PBE+D3(BJ) gives AgHgBrI (P3m1, trigonal) (pressure: 6 GPa) a theoretical density of 8.610 g/cc, an average nearest-neighbor distance ⟨dNN⟩ of 2.814 Å, a minimum first-shell distance around Hg of 2.813 Å and a relative volume change of -16.01 %. DFT (PBE) predicts that epsilon-iron monosilicide (P213, cubic) has a theoretical density of 6.335 g/cc, an average nearest-neighbor distance ⟨dNN⟩ of 2.275 Å, a cell parameter a of 4.448 Å and a mean Fe-site bond distance (CN = 13) of 2.544 Å. In experiments on FeSi (P213), the density is 6.18 g/cm³ (fersilicite, calculated from unit cell, X-ray density) and a = 4.495 Å. DFT (PBEsol) predicts that WGa3Sc3O12 (R3, rhombohedral) has a theoretical density of 5.848 g/cc, an average nearest-neighbor distance ⟨dNN⟩ of 1.930 Å, a cell parameter a of 9.134 Å, a c-axis length of 8.488 Å and a mean Sc-site bond distance (CN = 7) of 2.173 Å. DFT (PBEsol) predicts that AuNiY2Mg (Cmmm, orthorhombic) has a theoretical density of 7.170 g/cc, an average nearest-neighbor distance ⟨dNN⟩ of 2.799 Å, a cell parameter a of 10.56 Å, a b of 11.12 Å, a c-axis length of 3.613 Å and a mean Au-site bond distance (CN = 9) of 2.989 Å. rev-vdW-DF2 gives MoSnS2Se2 (P3m1) a theoretical density of 5.575 g/cc, an average nearest-neighbor distance ⟨dNN⟩ of 2.560 Å, a cell parameter a of 3.553 Å, a c-axis length of 23.80 Å and a mean Mo-site bond distance (CN = 6) of 2.533 Å. rev-vdW-DF2 predicts that Sn2SiC (P-6m2) has a theoretical density of 4.551 g/cc, an average nearest-neighbor distance ⟨dNN⟩ of 2.345 Å, a cell parameter a of 4.062 Å, a c-axis length of 7.086 Å and a mean Sn-site bond distance (CN = 3) of 2.345 Å. rev-vdW-DF2 gives Nb2S3Se (P3m1) a theoretical density of 4.984 g/cc, an average nearest-neighbor distance ⟨dNN⟩ of 2.498 Å, a cell parameter a of 3.354 Å, a c-axis length of 12.34 Å and a mean Nb-site bond distance (CN = 6) of 2.510 Å. DFT (PBEsol) gives ZnMgSe2 (P3m1, trigonal) a theoretical density of 4.237 g/cc, an average nearest-neighbor distance ⟨dNN⟩ of 2.475 Å, a cell parameter a of 4.086 Å, a c-axis length of 6.712 Å and a mean Mg-site bond distance (CN = 4) of 2.542 Å. DFT (PBE) predicts that Na5In3O4 (Cmmm, orthorhombic) (pressure: 5 GPa) has a theoretical density of 4.519 g/cc, an average nearest-neighbor distance ⟨dNN⟩ of 2.231 Å and a mean Na-site bond distance (CN = 2) of 2.326 Å. PBE+D3(BJ) predicts that InAuCl4 (C2/m, monoclinic) has a theoretical density of 4.887 g/cc, an average nearest-neighbor distance ⟨dNN⟩ of 2.564 Å, a cell parameter a of 11.69 Å, a b of 3.800 Å, a c-axis length of 7.031 Å and a lattice angle β of the conventional cell of 99.21 degrees. PBE+D3(BJ) gives elemental selenium (R-3m, rhombohedral) (pressure: 1 GPa) a theoretical density of 6.120 g/cc, an average nearest-neighbor distance ⟨dNN⟩ of 2.777 Å and a shortest interatomic distance involving Se of 2.777 Å. When Se (α, blue, hexagonal, P3121) at ambient pressure is measured, the density is 4.79 g/cm³ (293 K). DFT (PBE) predicts that rock-salt indium mononitride (ε_[001] = -1.6%, uniaxial) has a theoretical density of 8.244 g/cc, an average nearest-neighbor distance ⟨dNN⟩ of 2.316 Å, a minimum first-shell distance around In of 2.316 Å, a longest center-to-vertex distance in the In coordination polyhedron of 2.367 Å and an average lateral strain of 0.527 %. Experimentally, unstrained InN (P63mc) has a density of 6.81 g/cm³ (298 K). rev-vdW-DF2 predicts that SnMgF4 (Pmn21, orthorhombic) has a theoretical density of 4.732 g/cc, an average nearest-neighbor distance ⟨dNN⟩ of 2.098 Å, a cell parameter a of 3.754 Å, a b of 6.058 Å, a c-axis length of 6.760 Å and a mean Sn-site bond distance (CN = 4) of 2.357 Å. DFT (PBE) gives TaCuO3 (R-3c, rhombohedral) a theoretical density of 8.597 g/cc, an average nearest-neighbor distance ⟨dNN⟩ of 2.014 Å, a cell parameter a of 5.229 Å, a c-axis length of 14.32 Å and a mean Cu-site bond distance (CN = 6) of 2.450 Å. rev-vdW-DF2 predicts that boron antimonide (P-6m2, hexagonal) has a theoretical density of 4.816 g/cc, an average nearest-neighbor distance ⟨dNN⟩ of 2.157 Å, a cell parameter a of 3.736 Å, a c-axis length of 7.564 Å and a mean Sb-site bond distance (CN = 3) of 2.157 Å. DFT (PBEsol) gives MnGeS2 (Pmmm) a theoretical density of 4.601 g/cc, an average nearest-neighbor distance ⟨dNN⟩ of 2.572 Å, a cell parameter a of 3.660 Å, a b of 3.674 Å, a c-axis length of 5.145 Å and a mean S-site bond distance (CN = 6) of 2.586 Å. DFT (r2SCAN) gives Lu3InO6 (Pm, monoclinic) a theoretical density of 8.690 g/cc, an average nearest-neighbor distance ⟨dNN⟩ of 2.146 Å, a cell parameter a of 6.218 Å, a b of 3.604 Å, a c-axis length of 6.606 Å and a lattice angle β of the conventional cell of 108.3 degrees. DFT (r2SCAN) predicts that TiHfMg4Se8 (P2221, orthorhombic) has a theoretical density of 4.700 g/cc, an average nearest-neighbor distance ⟨dNN⟩ of 2.568 Å, a cell parameter a of 7.850 Å, a b of 7.850 Å, a c-axis length of 10.96 Å and a mean Se-site bond distance (CN = 4) of 2.646 Å. DFT (PBE) gives fcc cobalt metal a theoretical density of 9.029 g/cc, an average nearest-neighbor distance ⟨dNN⟩ of 2.484 Å, a cell parameter a of 3.513 Å and a mean Co-site bond distance (CN = 12) of 2.484 Å. Experiment gives it a density of 8.8 g/cm³ (fcc, 298 K) and a = 3.537 Å (alpha, fcc). DFT (PBEsol) predicts that Pd2NCl (P-4m2, tetragonal) has a theoretical density of 7.316 g/cc, an average nearest-neighbor distance ⟨dNN⟩ of 2.112 Å, a cell parameter a of 3.035 Å, a c-axis length of 6.465 Å and a mean Pd-site bond distance (CN = 2) of 1.996 Å. DFT (LDA) predicts that AlGa2YN4 (P2/m, monoclinic) has a theoretical density of 6.290 g/cc, an average nearest-neighbor distance ⟨dNN⟩ of 2.073 Å, a cell parameter a of 5.221 Å, a b of 3.121 Å, a c-axis length of 5.296 Å and a lattice angle β of the conventional cell of 107.7 degrees. DFT (PBE) gives B2 TiCu (Pm-3m) (started as CsCl type) a theoretical density of 6.289 g/cc, an average nearest-neighbor distance ⟨dNN⟩ of 2.673 Å, a cell parameter a of 3.087 Å and a shortest interatomic distance involving Cu of 2.673 Å. As measured, TiCu (amorphous) has a density of 6.25 g/cm³. DFT (PBE) gives titanium(IV) oxide (P42/nmc, tetragonal) a theoretical density of 4.333 g/cc, an average nearest-neighbor distance ⟨dNN⟩ of 1.895 Å, a cell parameter a of 3.394 Å, a c-axis length of 5.315 Å and a mean Ti-site bond distance (CN = 4) of 1.895 Å. Experimentally, TiO2 (tetragonal) has a density of 4.25 g/cm³ (theoretical (fully dense)). rev-vdW-DF2 predicts that TaWS2Se2 (P3m1, trigonal) has a theoretical density of 8.146 g/cc, an average nearest-neighbor distance ⟨dNN⟩ of 2.490 Å, a cell parameter a of 3.310 Å, a c-axis length of 12.61 Å and a mean Ta-site bond distance (CN = 6) of 2.525 Å. DFT (PBE) gives PdIn (P3m1) a theoretical density of 9.191 g/cc, an average nearest-neighbor distance ⟨dNN⟩ of 2.718 Å, a cell parameter a of 3.267 Å, a c-axis length of 8.651 Å and a mean Pd-site bond distance (CN = 12) of 3.017 Å. DFT (r2SCAN) gives Y4P2Te3 (P-43m, cubic) a theoretical density of 3.976 g/cc, an average nearest-neighbor distance ⟨dNN⟩ of 2.903 Å, a cell parameter a of 6.940 Å and a mean P-site bond distance (CN = 4) of 3.005 Å. DFT (PBEsol) gives Ga6AsSb5 (Pm, monoclinic) a theoretical density of 5.536 g/cc, an average nearest-neighbor distance ⟨dNN⟩ of 2.581 Å, a cell parameter a of 7.396 Å, a b of 4.276 Å, a c-axis length of 10.45 Å and a lattice angle β of the conventional cell of 90.05 degrees. DFT (PBEsol) predicts that Ta2NbC3 (P-62c) has a theoretical density of 11.41 g/cc, an average nearest-neighbor distance ⟨dNN⟩ of 2.153 Å, a cell parameter a of 5.245 Å, a c-axis length of 5.996 Å and a mean C-site bond distance (CN = 5) of 2.176 Å. DFT (PBE) predicts that MgGeO3 (C2/c) has a theoretical density of 3.936 g/cc, an average nearest-neighbor distance ⟨dNN⟩ of 1.815 Å, a cell parameter a of 10.67 Å, a b of 8.976 Å, a c-axis length of 5.563 Å and a lattice angle β of the conventional cell of 113.3 degrees. When MgGeO3 (C2/c) is measured, a = 9.604, b = 8.937, c = 5.16 Å (298 K, X-ray powder diffraction, on the paper's own axes). When MgGeO3 (ilmenite, R-3) is measured, the density is 4.97 g/cm³. DFT (PBEsol) predicts that MgAu2 (Fd-3m) has a theoretical density of 12.28 g/cc, an average nearest-neighbor distance ⟨dNN⟩ of 2.870 Å, a cell parameter a of 7.676 Å and a mean Au-site bond distance (CN = 6) of 2.714 Å. DFT (PBE) predicts that Ga2InBSb4 (P3m1, trigonal) has a theoretical density of 5.486 g/cc, an average nearest-neighbor distance ⟨dNN⟩ of 2.574 Å, a cell parameter a of 4.278 Å, a c-axis length of 14.36 Å and a mean distance between the Sb site and its first-shell neighbors of 2.650 Å. rev-vdW-DF2 gives Ba2BiTaO6 (Pmm2) a theoretical density of 7.152 g/cc, an average nearest-neighbor distance ⟨dNN⟩ of 2.137 Å, a cell parameter a of 4.074 Å, a b of 7.988 Å, a c-axis length of 5.427 Å and a mean Ba-site bond distance (CN = 6) of 2.804 Å.